{"compound": "MgCuZn2O4", "space_group": "No. 8", "method": "DFT (PBE)", "net magnetic moment μ [μB/atom]": 0.12}
{"compound": "Fe2Mn2O7", "space_group": "Fdd2", "method": "r2SCAN meta-GGA", "net magnetic moment μ [μB/atom]": 0.00}
{"compound": "SnReSe4", "space_group": "P3m1", "system": "at 1.5 GPa", "method": "rev-vdW-DF2", "net magnetic moment μ [μB/atom]": 0.14}
{"compound": "NbReSSe3", "space_group": "P3m1", "method": "LDA (VWN)", "net magnetic moment μ [μB/atom]": 0.00}
{"compound": "Ag2MnAlF7", "space_group": "No. 46", "method": "PBE+U", "net magnetic moment μ [μB/atom]": 0.00}
{"compound": "FeZnAsCl", "space_group": "No. 8", "system": "under biaxial strain of +2.4% in the (001) plane", "method": "PBE+D3(BJ)", "net magnetic moment μ [μB/atom]": 0.00}
{"compound": "K2NiTe2O6", "space_group": "No. 166", "method": "PBE+U", "net magnetic moment μ [μB/atom]": 0.00}
{"compound": "Zn3CoBr8", "system": "2D form", "method": "DFT-LDA", "net magnetic moment μ [μB/atom]": 0.25}
{"compound": "PtFe5", "space_group": "P-3m1", "system": "on the lattice of PtCu5", "method": "DFT (PBEsol)", "net magnetic moment μ [μB/atom]": 2.21}
{"compound": "V3Fe3Co2", "space_group": "P-4m2", "system": "+0.5% biaxial strain in the (001) plane", "method": "DFT (PBEsol)", "net magnetic moment μ [μB/atom]": 1.03}
{"compound": "Heusler TiCo2Mn", "space_group": "Fm-3m", "system": "+2.4% shear strain between [110] and [001]", "method": "DFT (PBE)", "net magnetic moment μ [μB/atom]": 1.24}
{"compound": "Mg18FeCo4Ni3", "space_group": "No. 8", "method": "DFT (PBE)", "net magnetic moment μ [μB/atom]": 0.19}
{"compound": "Cs2InTiH6", "space_group": "No. 225", "method": "LDA (VWN)", "net magnetic moment μ [μB/atom]": 0.10}
{"compound": "CrPbO4", "space_group": "Cmmm", "system": "+1% biaxial strain in the (001) plane", "method": "DFT (PBEsol)", "net magnetic moment μ [μB/atom]": 0.33}
{"compound": "KCo2O3", "space_group": "No. 166", "method": "PBE+U", "net magnetic moment μ [μB/atom]": 0.33}
{"compound": "Na3Co2O4", "space_group": "No. 63", "method": "r2SCAN meta-GGA", "net magnetic moment μ [μB/atom]": 0.33}
{"compound": "CrSe", "space_group": "No. 194", "method": "MS2", "remark": "not the ground state", "net magnetic moment μ [μB/atom]": 1.68}
{"compound": "GdY3Ni4Sb4", "space_group": "No. 215", "method": "SCAN", "net magnetic moment μ [μB/atom]": 0.58}
{"compound": "pyrolusite (MnO2)", "system": "under biaxial strain of -1.5% in the (001) plane", "method": "HSE06 hybrid DFT", "net magnetic moment μ [μB/atom]": 0.00}
{"compound": "Sr2CrReO6", "space_group": "Fm-3m", "method": "LDA (VWN)", "remark": "doubtful", "net magnetic moment μ [μB/atom]": 0.10, "experimental value": "Sr2CrReO6 (Fm-3m): saturation moment per atom 0.129 μB (film, magnetometry)"}
{"compound": "Fe3Co2Mn", "space_group": "P4/mmm", "method": "DFT (PBEsol)", "net magnetic moment μ [μB/atom]": 2.05}
{"compound": "MnSe", "space_group": "No. 119", "system": "under biaxial strain of +2% in the (110) plane", "method": "DFT-LDA", "net magnetic moment μ [μB/atom]": 0.00}
{"compound": "Ni3TeO6", "space_group": "No. 146", "system": "under biaxial strain of -2% in the (0001) plane", "method": "SCAN", "net magnetic moment μ [μB/atom]": 0.20}
{"compound": "RbBaNiO3", "space_group": "No. 64", "method": "PBE+U", "net magnetic moment μ [μB/atom]": 0.00}
{"compound": "CoTiF6", "space_group": "Fm-3m", "method": "r2SCAN meta-GGA", "remark": "not the ground state", "net magnetic moment μ [μB/atom]": 0.38}
{"compound": "Gd3Ni3Sb4", "space_group": "No. 43", "method": "PBE+U", "net magnetic moment μ [μB/atom]": 0.00}
{"compound": "SrMn2As2", "space_group": "No. 164", "method": "r2SCAN meta-GGA", "remark": "not the ground state", "net magnetic moment μ [μB/atom]": 1.31}
{"compound": "Ba2GaFeO4F2", "space_group": "No. 139", "system": "fixed Ba2ScGaO4F2 cell", "method": "r2SCAN meta-GGA", "net magnetic moment μ [μB/atom]": 0.50}
{"compound": "CsTiCl3", "space_group": "P63/mmc", "method": "r2SCAN meta-GGA", "remark": "doubtful", "net magnetic moment μ [μB/atom]": 0.40}
{"compound": "FePtPdNi", "space_group": "No. 47", "system": "ε = +2% along [010], all other strain components zero", "method": "WC", "net magnetic moment μ [μB/atom]": 1.16}
{"compound": "MgMnSe2", "space_group": "P-4m2", "method": "r2SCAN meta-GGA", "net magnetic moment μ [μB/atom]": 0.00}
{"compound": "PbMnAs2", "space_group": "No. 160", "system": "at 4 gigapascals", "method": "DFT (PBEsol)", "net magnetic moment μ [μB/atom]": 0.88}